DFT results

When ZnLiRbS2 [C2/c] is calculated with r2SCAN meta-GGA, the lowest ω_opt(Γ) (< 0 if imaginary) is 40.53 cm⁻¹, the mean high-frequency relative permittivity is 4.011 and the n∞ (orientational average) is 2.003.
We ran SCAN+rVV10 on GaAl3PSb3 [Amm2] and found that its computed energy band gap is 0.0 eV.
In experiments on BaMg4Ge3 (P4/mmm), a = 4.633 Å. When BaMg4Ge3 [P4/mmm] is calculated with r2SCAN meta-GGA, the mass per unit volume is 4.026 g cm⁻³, the mean distance to the closest neighbouring atom is 2.812 angstrom, the a is 4.626 angstrom, the lattice constant c is 8.721 angstrom and the average Ba-site bond length (16 nearest neighbors) is 3.569 angstrom.
We ran HSE06 hybrid DFT on AuAg2Nb [I4/mmm] and found that its formation energy from the elements is 0.3 eV/atom.
When Sn2ZrY3 [P-4m2] is calculated with HSE06 hybrid DFT (remark: doubtful: it includes the strain energy of another functional's geometry), the formation energy from the elements is -0.7 eV/atom.
We ran DFT (PBEsol) on TiSnTe2Se2 [C2] and found that its atomic volume is 31 A^3/atom.
When rock-salt tantalum carbide ([001], [110] shear strain component = +2.25%) is calculated with HSE06 hybrid DFT, the density of states N(E) averaged over approximately EF ± 0.2 eV is 0.257 states/eV per atom, the average Fermi velocity is 11.61 10⁵ m/s, the energy difference ΔE with respect to the unstrained lattice is 3.610 meV/atom and the shearing stress is 4.764 GPa.
We ran PET-OMAD-S (machine-learned potential) on Ga3AsN2 [Cmc21] and found that its maximum zone-centre vibrational frequency of the computational cell is 584.3 cm⁻¹ and its ΔE_mix vs. P63mc GaN and P63mc GaAs is 159.0 meV/atom.
We ran DFT (PBEsol) on K2RbH2F [I4/mmm] ((001) biaxial strain, ε∥ = +1.5%, ε⊥ = 0) and found that its lowest ω_opt(Γ) (< 0 if imaginary) is 61.66 cm⁻¹, its mean high-frequency relative permittivity is 2.576, its n∞ (orientational average) is 1.605 and its optical anisotropy Δn (ne − no) is 0.002.
When Zr3AgAl3Si2 [P-62m] is calculated with DFT (PBEsol), the atomic volume is 17 A^3/atom.
We ran HSE06 hybrid DFT on In2Pt3Te2 [R-3m] and found that its density of states N(E) averaged over approximately EF ± 0.2 eV is 0.329 states/eV per atom.
We ran DFT (PBEsol) on MoGdN3 [Cmcm] and found that its modulus of rigidity (Hill average) is 68.81 GPa, its E_VRH is 178.8 GPa, its largest local magnetic moment (spin contribution) is 6.857 μB, its ν_VRH is 0.299, its aggregate compressional wave velocity VP is 5.758 km s⁻¹ and its polycrystalline transverse sound velocity is 3.082 km s⁻¹.
We ran DFT (PBEsol) on HgK2SiSe4 [I-42m] (uniaxially strained by +2.4% along [001], zero transverse strain) (remark: without LO-TO splitting) and found that its highest-frequency Γ mode without LO–TO splitting is 388 cm⁻¹.
We ran r2SCAN meta-GGA on Cu2ZrSc3 [P4/mmm] ((001) biaxial strain, ε = +1.2%) and found that its a is 3.264 angstrom, its lattice constant c is 10.96 angstrom, its mass per unit volume is 5.020 g cm⁻³, its mean distance to the closest neighbouring atom is 2.884 angstrom, its minimum distance from Cu to its nearest neighbors is 2.813 angstrom and its longest Cu–neighbour distance in the first coordination sphere is 2.820 angstrom.
We ran HSE06+D3(BJ) on copper(III) fluoride [C2/m] and found that its atomic volume is 12 A^3/atom.
Measurements on BaO (NaCl type, Fm-3m) at ambient pressure find a smallest direct gap of 3.98 eV (single crystal, 2 K, direct gap at X point). When barium oxide [P6_3/mmc] (at p = 6 GPa) is calculated with HSE06 hybrid DFT, the computed minimum direct energy gap is 3.419 eV.